Computed values

r²SCAN gives ScZr7Ru in R3, #146 an E_form of -0.13 eV per atom.

r2SCAN+rVV10 predicts that the (121) surface of Sr2HfSe4 in Pbam, #55 has a surface energy per unit area of 0.67 J m⁻².

r²SCAN gives ScWC2 in R-3m, #166 a shear modulus of 196 GPa and a modulus of elasticity in tension of 474 GPa.

G0W0@r2SCAN gives MgTa7O12 in R3, #146 (start: r²SCAN) a Fermi-level renormalisation factor Z from single-shot GW on r²SCAN of 0.62, a band narrowing at EF from r2SCAN to G0W0 of -10 % and an occupied band width W_occ (G0W0 starting from r²SCAN) of 1.37 eV.

r2SCAN, from the Fermi surface gives TiNbS in P4/nmm an average plasma frequency of 4.00 eV.

r2SCANh, of the electrons alone, at long wavelengths predicts that PX-phase PbTiO3 has a linear birefringence of 0.015 and a refractive index (RI) of 2.241. As measured, PbTiO3 (tetragonal, P4mm) has a refractive index of 2.75 (at 589 nm).

HSE gives Ra2ZrSi2O8 in C2/m, #12 a theoretical bandgap energy of 5.77 eV.

r²SCAN predicts that Pd3Ga in Pm-3m, #221 has an atomic volume of 14.7 A^3/atom.

r²SCAN gives Ti5Si3 in P63/mcm, #193 a shear modulus of 103 GPa and a modulus of elasticity in tension of 250 GPa. In the lab, it shows a shear modulus of 96 GPa (single crystal, Hill average of elastic constants measured by resonance) and a Young's modulus of 268 GPa (nanoindentation).

r²SCAN predicts that Mg2Mn(CN2)3 in C2/m, #12 (remark: without scattering by spins) has a r2SCAN-BTE κl ∥ a at 300 K of 8.89 W m⁻¹ K⁻¹, a b-axis lattice thermal conductivity at 300 K from the Boltzmann transport equation with r2SCAN of 8.39 W m⁻¹ K⁻¹, a lattice thermal conductivity κL in the c direction at 300 K from the phonon BTE with the r2SCAN functional of 16.37 W m⁻¹ K⁻¹, an isotopically pure average lattice thermal conductivity at 300 K (r2SCAN, BTE) of 11.57 W m⁻¹ K⁻¹ and a maximum directional lattice thermal conductivity at 300 K from the Boltzmann transport equation with r2SCAN of 17.23 W m⁻¹ K⁻¹.

harmonic phonons (r2SCAN+U+rVV10, with PBEsol+U's Born charges) predicts that orthorhombic CuGeO3 has a softest zone-centre optic mode frequency (r²SCAN+U, negative when imaginary) of 58 cm⁻¹, a centroid of the r2SCAN+U phonon DOS of 394 cm⁻¹, a highest lattice vibrational frequency from r2SCAN with a Hubbard U correction of 882 cm⁻¹, a zero-point vibrational energy (ZPVE) calculated with r2SCAN+U of 73.3 meV per atom and a r2SCAN+U+vdW harmonic vibrational specific heat per unit volume at T = 298 K of 2.59 MJ/(m³·K).

AMSET (on HSE06's bands) gives CdZn2Ge3As2P4 in I-42d (wavelength: 670, thickness: 2000, diameter: 20, bias: 3, gap: HSE06, bands: hse06) a μn (photodiode) of 3186.9 cm2/V·s and a photodiode hole mobility μh of 490.4 cm2/V·s.